Computed values

rhombohedral AlGa$_{2}$B$_{6}$ in R$\bar{3}$m was studied in PET-MAD-S 1.6 (machine-learned potential), where its shear modulus (VRH average) equals 99.17 GPa, its Hill-averaged Young's modulus equals 247.0 GPa, its highest Gamma-point phonon wavenumber of the calculated cell equals 895.9 1/cm, its E$_{mix}$ (ref. AlB$_{2}$ and GaB$_{2}$, both P6/mmm) equals 31.30 meV per atom and its ν$_{H}$ equals 0.245.

Within SevenNet-l3i5 (machine-learned potential), orthorhombic KRbCl$_{2}$F$_{2}$ in Cmcm is found to have a shear modulus (VRH average) of 5.95 GPa, a Hill-averaged Young's modulus of 15.87 GPa, a highest Gamma-point phonon wavenumber of the calculated cell of 407.8 1/cm, an E$_{mix}$ (ref. RbClF and KClF, both I4/mmm) of 3.431 meV per atom, a ν$_{H}$ of 0.333 and a speed of sound (longitudinal, polycrystalline) of 3.034 km s⁻¹.

tetragonal CaAcGaO$_{4}$ in I4mm was studied in DFT (PBEsol), where its shear modulus (VRH average) equals 64.62 GPa, its Hill-averaged Young's modulus equals 169.2 GPa, its single-crystal elastic constant C11 equals 232.6 GPa, its single-crystal elastic constant C12 equals 107.0 GPa and its single-crystal elastic constant C13 equals 118.0 GPa.

Li6InSn in P-6m2 was studied in MACE-MPA-0 (machine-learned potential), where its shear modulus (VRH average) equals 11.86 GPa, its Hill-averaged Young's modulus equals 30.46 GPa, its single-crystal elastic constant C11 equals 37.88 GPa, its single-crystal elastic constant C12 equals 22.30 GPa, its single-crystal elastic constant C13 equals 7.88 GPa and its single-crystal elastic constant C33 equals 60.43 GPa.

Within DFT (PBEsol), CrMo in Fd-3m is found to have a shear modulus (VRH average) of 120.8 GPa, a Hill-averaged Young's modulus of 315.6 GPa, a single-crystal elastic constant C11 of 490.7 GPa, a single-crystal elastic constant C12 of 161.4 GPa, a single-crystal elastic constant C44 of 98.05 GPa and a ν$_{H}$ of 0.306.

monoclinic Sb$_{2}$BiPTe$_{2}$Se$_{4}$ in Cm was studied in PET-MAD-S 1.6+D3(BJ) (machine-learned potential), where its shear modulus (VRH average) equals 15.78 GPa, its Hill-averaged Young's modulus equals 39.07 GPa, its highest Gamma-point phonon wavenumber of the calculated cell equals 321.7 1/cm and its ν$_{H}$ equals 0.238.

Within PET-OMat-S (machine-learned potential), rhombohedral MgRh$_{5}$ in R32 is found to have a shear modulus (VRH average) of 80.59 GPa, a Hill-averaged Young's modulus of 211.5 GPa, a single-crystal elastic constant C11 of 314.9 GPa, a single-crystal elastic constant C12 of 111.3 GPa, a single-crystal elastic constant C13 of 127.0 GPa and a single-crystal elastic constant C33 of 329.4 GPa.

Within DFT (PBEsol), IrPTe in Pmn21 is found to have a shear modulus (VRH average) of 91.50 GPa, a Hill-averaged Young's modulus of 231.5 GPa, a ν$_{H}$ of 0.265, a speed of sound (longitudinal, polycrystalline) of 5.287 km s⁻¹ and an isotropic aggregate V$_{S}$ of 2.989 km s⁻¹.

Within PET-OMAD-S (machine-learned potential), hexagonal Hf$_{4}$AuGeC$_{2}$ in P$\bar{6}$m2 is found to have a shear modulus (VRH average) of 75.71 GPa, a Hill-averaged Young's modulus of 195.4 GPa, a single-crystal elastic constant C11 of 254.5 GPa, a single-crystal elastic constant C12 of 94.50 GPa, a single-crystal elastic constant C13 of 107.5 GPa and a single-crystal elastic constant C33 of 271.4 GPa.

Within SevenNet-0 (machine-learned potential), orthorhombic SrMnIrAs$_{2}$ in F222 is found to have a shear modulus (VRH average) of 18.61 GPa, a Hill-averaged Young's modulus of 50.07 GPa, a highest Gamma-point phonon wavenumber of the calculated cell of 215.0 1/cm, a ν$_{H}$ of 0.345, a speed of sound (longitudinal, polycrystalline) of 3.144 km s⁻¹ and an isotropic aggregate V$_{S}$ of 1.529 km s⁻¹.

rhombohedral Rb$_{3}$LaCl$_{6}$ in R$\bar{3}$ was studied in DFT (PBEsol), where its shear modulus (VRH average) equals 4.96 GPa, its Hill-averaged Young's modulus equals 13.28 GPa, its single-crystal elastic constant C11 equals 23.64 GPa, its single-crystal elastic constant C12 equals 13.63 GPa and its single-crystal elastic constant C13 equals 9.65 GPa.

trigonal LiInS$_{2}$ in P$\bar{3}$m1 was studied in DFT (PBEsol), where its shear modulus (VRH average) equals 27.07 GPa, its Hill-averaged Young's modulus equals 69.41 GPa, its single-crystal elastic constant C11 equals 117.1 GPa, its single-crystal elastic constant C12 equals 46.15 GPa and its single-crystal elastic constant C13 equals 18.13 GPa.

Within PET-OMat-S (machine-learned potential), rhombohedral CaZrO$_{3}$ in R$\bar{3}$ is found to have a shear modulus (VRH average) of 56.11 GPa, a Hill-averaged Young's modulus of 146.4 GPa, a single-crystal elastic constant C11 of 240.5 GPa, a single-crystal elastic constant C12 of 119.5 GPa, a single-crystal elastic constant C13 of 70.64 GPa and a single-crystal elastic constant C33 of 161.9 GPa. In experiments on CaZrO3 (Pnma), the Young's modulus is 180 GPa (ceramic).

tetragonal SnGeS$_{4}$ in P$\bar{4}$2c was studied in DFT (PBEsol), where its shear modulus (VRH average) equals 10.70 GPa, its Hill-averaged Young's modulus equals 28.06 GPa, its single-crystal elastic constant C11 equals 39.92 GPa, its single-crystal elastic constant C12 equals 7.34 GPa and its single-crystal elastic constant C13 equals 26.46 GPa.

tetragonal Cd$_{2}$Hg$_{2}$ZnS$_{5}$ in I$\bar{4}$m2 was studied in Stillinger-Weber (force field), where its shear modulus (VRH average) equals 27.07 GPa, its Hill-averaged Young's modulus equals 71.78 GPa, its single-crystal elastic constant C11 equals 118.7 GPa, its single-crystal elastic constant C12 equals 38.95 GPa, its single-crystal elastic constant C13 equals 50.87 GPa and its single-crystal elastic constant C33 equals 99.73 GPa.

Within DFT (PBEsol), monoclinic Zn$_{2}$GeSiSb$_{2}$As$_{2}$ in C2 is found to have a shear modulus (VRH average) of 33.82 GPa, a Hill-averaged Young's modulus of 85.65 GPa, a highest Gamma-point phonon wavenumber of the calculated cell of 351.0 1/cm, an E$_{mix}$ (ref. Zn$_{2}$GeSiAs$_{4}$ and Zn$_{2}$GeSiSb$_{4}$, both I$\bar{4}$) of 29.20 meV per atom, a ν$_{H}$ of 0.266 and a speed of sound (longitudinal, polycrystalline) of 4.490 km s⁻¹.

cubic LiHfIrGe in F$\bar{4}$3m was studied in PET-MAD-S 1.6 (machine-learned potential), where its shear modulus (VRH average) equals 55.81 GPa, its Hill-averaged Young's modulus equals 149.5 GPa, its single-crystal elastic constant C11 equals 193.8 GPa, its single-crystal elastic constant C12 equals 135.3 GPa, its single-crystal elastic constant C44 equals 85.84 GPa and its ν$_{H}$ equals 0.339.

Within PET-OMAD-S (machine-learned potential), cubic ScAuIn in F$\bar{4}$3m is found to have a shear modulus (VRH average) of 25.88 GPa, a Hill-averaged Young's modulus of 70.77 GPa, a single-crystal elastic constant C11 of 130.5 GPa, a single-crystal elastic constant C12 of 67.76 GPa, a single-crystal elastic constant C44 of 22.76 GPa and a ν$_{H}$ of 0.367.

Al2S2BrI in Pmm2 was studied in MACE-MPA-0+D3(BJ) (machine-learned potential), where its shear modulus (VRH average) equals 20.08 GPa, its Hill-averaged Young's modulus equals 48.11 GPa and its ν$_{H}$ equals 0.198.

Within HSE06 hybrid DFT, cubic Cu$_{3}$PSe$_{4}$ in P$\bar{4}$3m is found to have a shear modulus (VRH average) of 25.80 GPa, a Hill-averaged Young's modulus of 68.26 GPa, a single-crystal elastic constant C11 of 85.99 GPa, a single-crystal elastic constant C12 of 53.38 GPa, a single-crystal elastic constant C44 of 35.09 GPa and a ν$_{H}$ of 0.323.

cubic YMg$_{3}$Pt$_{4}$Sb$_{4}$ in P$\bar{4}$3m was studied in r2SCAN meta-GGA, where its shear modulus (VRH average) equals 40.63 GPa, its Hill-averaged Young's modulus equals 107.9 GPa, its highest Gamma-point phonon wavenumber of the calculated cell equals 240.3 1/cm, its ν$_{H}$ equals 0.328, its speed of sound (longitudinal, polycrystalline) equals 4.168 km s⁻¹ and its isotropic aggregate V$_{S}$ equals 2.107 km s⁻¹.

tetragonal NbPd$_{6}$Sn in P4/mmm was studied in MACE-MPA-0 (machine-learned potential), where its shear modulus (VRH average) equals 68.97 GPa, its Hill-averaged Young's modulus equals 180.9 GPa, its single-crystal elastic constant C11 equals 244.5 GPa, its single-crystal elastic constant C12 equals 120.4 GPa, its single-crystal elastic constant C13 equals 122.2 GPa and its single-crystal elastic constant C33 equals 224.5 GPa.

hexagonal CaCdOSe in P6$_{3}$mc was studied in MACE-MPA-0 (machine-learned potential), where its shear modulus (VRH average) equals 27.43 GPa, its Hill-averaged Young's modulus equals 71.30 GPa, its single-crystal elastic constant C11 equals 93.17 GPa, its single-crystal elastic constant C12 equals 40.96 GPa, its single-crystal elastic constant C13 equals 40.60 GPa and its single-crystal elastic constant C33 equals 103.8 GPa.

monoclinic HfSiO$_{4}$ in P2$_{1}$/m was studied in DFT (PBEsol), where its shear modulus (VRH average) equals 72.28 GPa, its Hill-averaged Young's modulus equals 186.9 GPa, its ν$_{H}$ equals 0.293, its speed of sound (longitudinal, polycrystalline) equals 5.889 km s⁻¹ and its isotropic aggregate V$_{S}$ equals 3.187 km s⁻¹. In experiments on HfSiO4 (I41/amd), the Young's modulus is 297 GPa (powder, nanoindentation).